First-principles data

Cd<sub>2</sub>Cu [P4/mmm] / r2SCAN meta-GGA / volume: 17.5 Å³ per atom
Fr3CsPt2H4 [Amm2], -1.5% biaxial strain in the (100) plane / r2SCAN meta-GGA / volume: 26.8 Å³ per atom
Mg2PbS3 [P-3m1] / r2SCAN meta-GGA / volume: 20.4 Å³ per atom
half-Heusler YNiSb / DFT-LDA / volume: 19.8 Å³ per atom [observed: volume 20.96 Å³/atom (diffraction)]
Mn<sub>2</sub>N [P6<sub>3</sub>/mmc], at 4 GPa / HSE06 hybrid DFT / volume: 8.4 Å³ per atom
Cs2AgAs [Cmcm] / HSE06 hybrid DFT / volume: 37.8 Å³ per atom
Hg<sub>3</sub>Sn<sub>2</sub>Se<sub>2</sub>Te<sub>3</sub> [R3m] / WC / volume: 27.0 Å³ per atom
Nb<sub>3</sub>W [Pm-3n] / DFT (PBEsol) / volume: 17.3 Å³ per atom
A7 P / r2SCAN meta-GGA / volume: 16.1 Å³ per atom [observed: P (Cmce): volume 19.03 Å³/atom (293 K, diffraction)]
Ti4GaGeN2 [P-6m2] / DFT-LDA / volume: 12.3 Å³ per atom
V<sub>5</sub>Ge [Cmmm], at 15 GPa / HSE06 hybrid DFT / volume: 12.3 Å³ per atom
ScBiO<sub>4</sub> [P2/c] / HSE06 hybrid DFT / volume: 12.5 Å³ per atom